Simulation summary

| formula | space group | system | method | cell volume per atom [Å³/atom] | experiment |
|---|---|---|---|---|---|
| ZnIn2Se4 | P-42m | +2% isotropic strain within the (001) plane | DFT-LDA | 26.0 | unstrained ZnIn2Se4 (I-4): volume 26.60 Å³/atom (diffraction) |
| CS14 | R-3m | at 4.5 gigapascals | BEEF-vdW | 22.1 | CS14 (R-3m) at ambient pressure: volume 25.30 Å³/atom (diffraction) |
| Sc3Al4Ge2 | P-62m | - | DFT (PBEsol) | 17.7 | - |
| ordered W0.4Mo0.6 | R-3m | - | MS1 | 15.6 | - |
| Mn2PtGe | P4/mmm | -2.4% [100] uniaxial strain | r2SCAN meta-GGA | 14.8 | - |
| Cs2AgInCl6 double perovskite | Fm-3m | - | DFT (PBEsol) | 28.0 | volume 28.68 Å³/atom (213 K, diffraction) |
| Ag2GaAl2 | P-3m1 | - | optB88-vdW | 19.4 | - |
| wurtzite BeS | P63mc | -1.5% biaxial strain in the (11-20) plane | SevenNet-l3i5+D3(BJ) (machine-learned potential) | 13.8 | - |
| Ga4BAs5 | R3m | -1% uniaxial strain along [11-20] | r2SCAN+D4 | 20.6 | - |
| ZrNb2Mo | P4/mmm | - | DFT (PBEsol) | 17.9 | - |
| SbBr3 | P-1 | at 2 gigapascals | r2SCAN+D3(BJ) | 31.0 | SbBr3 (P212121) at ambient pressure: volume 34.39 Å³/atom (diffraction) |
| LuGa3Al2P6 | P3m1 | - | rSCAN | 21.7 | - |